{"formula": "PuRh3", "sg": "R-3m", "xc": "WC", "remark": "doubtful: a missing or small moment may come from starting with too little spin, or none", "density of states N(E) averaged over approximately E_F ± 0.4 eV [states/eV per atom]": 3.470}
{"formula": "cubic Rh", "sg": "Fm3̄m, No. 225", "case": "neutral single vacancy (VRh), 27-atom cell, chemical potentials of the pure elements", "xc": "GGA-PBEsol", "energy of formation [eV]": 2.38, "measured": "Rh (Fm-3m): vacancy formation energy 1.71 eV"}
{"formula": "AlB2-type Si₂Th", "xc": "r2SCAN+SOC", "cell volume per atom [Å^3/atom]": 20.4, "measured": "volume 20.38 Å³/atom (diffraction)"}
{"formula": "monoclinic Al₂As₆BGa₂In", "sg": "Cm, No. 8", "xc": "HSE06 hybrid DFT", "mean nearest-neighbour (NN) distance of gallium for a coordination number of 4 [Å]": 2.459, "mean nearest-neighbour (NN) distance of indium for a coordination number of 4 [Å]": 2.578}
{"formula": "cubic CrCs₂F₆Na", "sg": "Fm3̄m, No. 225", "xc": "LDA+U", "largest atomic spin magnetic moment [Bohr magnetons]": 2.526}
{"formula": "monoclinic Al₄As₄GaP", "sg": "Cm, No. 8", "case": "silicon substituting for arsenic (SiAs) (next to 3 Al and 1 Ga), 1/20 substitution", "xc": "r2SCAN meta-GGA", "calculated largest E_g near the Fermi energy [eV]": 1.590, "calculated energy gap between occupied and unoccupied states [eV]": 0.000}
{"formula": "tetragonal CuNiPdSn", "sg": "I4̄m2, No. 119", "xc": "GGA-PBEsol", "density of states N(E) averaged over approximately E_F ± 0.4 eV [states/eV per atom]": 0.442}
{"formula": "Au₃Bi₂Sb", "case": "(100)-oriented film, ~14 Å thick ({11-20} of the parent hexagonal lattice)", "xc": "r2SCAN meta-GGA", "calculated electronic band gap [eV]": 0.00}
{"formula": "chalcopyrite AlCuSe₂", "sg": "I4̄2d, No. 122", "case": "sulfur substituting for selenium (SSe), 1/16 substitution", "xc": "r2SCAN meta-GGA", "energy of substitution [eV]": -0.42}
{"formula": "monoclinic ordered Hf₀.₈₇₅Zr₀.₁₂₅Si", "sg": "Cm, No. 8", "xc": "optB88-vdW", "density of states N(E) averaged over approximately E_F ± 0.4 eV [states/eV per atom]": 0.282}
{"formula": "rhombohedral BaRh₂Zn", "sg": "R3m, No. 160", "xc": "HSE06 hybrid DFT", "remark": "doubtful: it includes the strain energy of another functional's geometry", "formation enthalpy [eV atom⁻¹]": -0.36}
{"formula": "orthorhombic Ga₂IrZr", "sg": "Cmcm, No. 63", "case": "(1 1 0) slab, slab thickness = 7.7 Å", "xc": "r2SCAN+rVV10", "density of states N(E) averaged over approximately E_F ± 0.2 eV [states/eV per atom]": 0.466}
{"formula": "tetragonal CuIrMg₄", "sg": "I422, No. 97", "case": "lead substituting for magnesium (PbMg), 1/32 substitution", "xc": "rMS-RPBEl", "remark": "doubtful: it includes the strain energy of another functional's geometry", "energy of substitution [eV]": 0.41}
{"formula": "orthorhombic Cu₂GeS₃", "sg": "Imm2, No. 44", "case": "arsenic substituting for sulfur (AsS) (next to 3 Cu and 1 Ge), 1/15 substitution", "xc": "DFT-LDA", "remark": "doubtful: it includes the strain energy of another functional's geometry", "energy of substitution [eV]": 1.59}
{"formula": "monoclinic MoP₂", "sg": "P2₁, No. 4", "xc": "PET-OMat-S (machine-learned potential)", "cell volume per atom [Å^3/atom]": 14.8}
{"formula": "cubic AuPSr", "sg": "P2₁3, No. 198", "case": "(1 1 0) slab, slab thickness = 9.3 Å", "xc": "r2SCAN+D4", "surface energy [J/m²]": 0.68}